| Compound | Symmetry | Theory | Computed energy gap [eV] | experiment |
|---|---|---|---|---|
| KSbS2 | C2/c | DD-r²SCANH with spin-orbit coupling | 2.84 | band gap = 1.67 eV (polycrystal, 300 K, database entry flagged as not calculated) |